Computed values

1. ordered CdS0.5Te0.5 (P-4m2, tetragonal): HSE06@PBE calculated direct band gap 1.165 eV
2. La2RuGaO6 (I4/m, tetragonal): PBE near-Fermi-level density of states (DOS, window half-width ≈ 0.2 eV) 0.468 states/eV per atom, spin polarisation of the electronic states near the Fermi level -97.14 %, largest single-site spin moment (m_max) 0.798 μB
3. ZrCrN2 (P4/mmm, tetragonal): revTPSS magnetic moment 0.72 μ_B/atom
4. willemite-II Si3N4, external pressure of 1.5 GPa: GFN1-xTB (tight binding) calculated E_gap 4.62 eV; vs observed: Si3N4 (amorphous) at ambient pressure: band gap = 5.0 eV (approximate value)
5. Ba2NiB6O12 (R-3): PET-OMat-S (machine-learned potential) volume 11.8 Å³ per atom
6. Pd4Se (P-421c), -1% biaxial strain in the (001) plane: r2SCAN near-Fermi-level density of states (DOS, window half-width ≈ 0.2 eV) 0.457 states/eV per atom, energy relative to the unstrained structure 1.394 meV per atom, average in-plane normal stress (+ tensile, − compressive) -1.324 GPa
7. WMo2 (P-3m1): r2SCAN volume 15.8 Å³ per atom
8. ordered In0.5Ga0.5P0.5As0.5 (R3m, rhombohedral), +1% equibiaxial strain in (0001), other strain components zero: PET-OMat-S (machine-learned potential) softest optical mode frequency at q = 0 (negative if unstable) 54.51 cm⁻¹
9. ordered Zr0.5Hf0.5O2 (I-4m2, tetragonal): PBEsol enthalpy of formation -3.56 eV per atom
10. ZrC (P63/mmc, hexagonal): PBEsol volume 15.1 Å³ per atom; vs observed: ZrC (Fm-3m): volume = 12.98 Å³/atom (298 K, diffraction)
11. TiNbCo4Al2 (Pmm2, orthorhombic): PBEsol volume 12.5 Å³ per atom
12. Ba3ZrTi2O9 (Amm2, orthorhombic), biaxially strained by +3% in the (100) plane: PBE lattice parameter a 11.88 Å, unit-cell edge length b 6.085 Å, cell parameter along the c axis 6.140 Å, density ρ 5.559 g/cm^3, average nearest-neighbor distance ⟨dNN⟩ 2.105 Å, shortest Ba nearest-neighbour distance 2.770 Å
13. Fe2PtNi5 (Pmmm): PBE near-Fermi-level density of states (DOS, window half-width ≈ 0.2 eV) 0.817 states/eV per atom, spin polarisation of the electronic states near the Fermi level -58.78 %, largest single-site spin moment (m_max) 2.967 μB
14. InGaO3 (R3c, rhombohedral): PBE+D3 hole eff. mass (directional harmonic avg.) 1.527 mₑ
15. CsRbTeI6 (F-43m, cubic), +4.5% strain along [001], no Poisson relaxation: PBE (remark: doubtful) hole eff. mass (directional harmonic avg.) 0.954 mₑ
16. CoPd3Ni2Si3 (P3m1, trigonal): PBEsol volume 13.8 Å³ per atom
17. Ga2BP3 (P3m1, trigonal): PBEsol vt (polycrystal) 4.085 km s⁻¹, elastic Debye temperature θD 522.4 K
18. In2AlN2As (Pm, monoclinic), biaxially strained by +1.6% in the (010) plane: PBEsol volume 17.2 Å³ per atom
19. CoFe3B4 (Pm, monoclinic), biaxially strained by -2.4% in the (010) plane: PBE volume 7.7 Å³ per atom
20. CeZn5 (P6/mmm), +2.4% biaxial strain in the (11-20) plane, other dimensions held: PBEsol average nearest-neighbor distance ⟨dNN⟩ 2.703 Å, shortest Ce nearest-neighbour distance 3.067 Å, largest Ce–ligand distance in the first coordination shell 3.428 Å
21. ordered Hf0.75Zr0.25O2 (Pmm2, orthorhombic), uniaxial [001] strain of +0.5%: LDA lattice parameter a 3.534 Å, unit-cell edge length b 7.067 Å, cell parameter along the c axis 5.110 Å, density ρ 9.818 g/cm^3, average nearest-neighbor distance ⟨dNN⟩ 2.053 Å, shortest Zr nearest-neighbour distance 2.066 Å
22. EuCaBi (I4/mmm): PBEsol (remark: doubtful) near-Fermi-level density of states (DOS, window half-width ≈ 0.2 eV) 0.732 states/eV per atom, spin polarisation of the electronic states near the Fermi level 50.58 %
23. CoCu (Pm-3m): PBEsol density ρ 9.359 g/cm^3, average nearest-neighbor distance ⟨dNN⟩ 2.417 Å, lattice parameter a 2.791 Å, mean bond length between the Cu site and its 8 nearest neighbours 2.417 Å
24. ordered Mg0.5Zn0.5O (Cm, monoclinic), +4.5% strain along [001], no Poisson relaxation: PW91 calculated E_gap 1.80 eV; vs observed: Mg0.5Zn0.5O (alloy): band gap = 4.5 eV (film)